[revPBE] wurtzite magnesium telluride (P63mc, no. 186): volume = 35.6 Å^3/atom [lab value: volume 32.42 Å³/atom (diffraction)]
[PET-OMat-S (machine-learned potential)] platinum nickel germanide (PtNi3Ge4) (P4/mmm, no. 123): volume = 14.0 Å^3/atom
[DFT (PBEsol)] Al2GaBNP3 (Amm2): volume = 15.5 Å^3/atom
[DFT (PBE)] La2GaInO6 (P4/mmm): volume = 13.5 Å^3/atom
[DFT (PBE)] barium zirconium ruthenium oxide (Ba2ZrRuO6) (C2/m, no. 12): volume = 14.4 Å^3/atom
[SevenNet-l3i5 (machine-learned potential)] iron monoantimonide (Cmcm, no. 63), -0.8% biaxial strain in the (001) plane: volume = 17.3 Å^3/atom
[DFT (PBE)] ordered Mg2SbBr0.5Cl0.5 (P2/m, no. 10) (remark: doubtful: the cells may differ in a second way, such as a distortion that only some of them made, so their differences needn't come from the stated change): volume = 32.1 Å^3/atom
[PBE+rVV10L] body-centered cubic molybdenum: volume = 15.7 Å^3/atom [lab value: volume 15.57 Å³/atom (diffraction)]
[PET-OMat-S (machine-learned potential)] indium gallium sulfide (InGaS3) (R3c, no. 161): volume = 20.8 Å^3/atom
[DFT (PBEsol)] Ge2 Ir1 Ni3 Si2 (Pm, no. 6): volume = 13.1 Å^3/atom
[DFT (PBE)] Au2In intermetallic (P63/mmc, no. 194): volume = 19.7 Å^3/atom
[BLYP] InAs (P63/mmc): volume = 26.4 Å^3/atom [lab value: InAs (F-43m): volume 27.79 Å³/atom (diffraction)]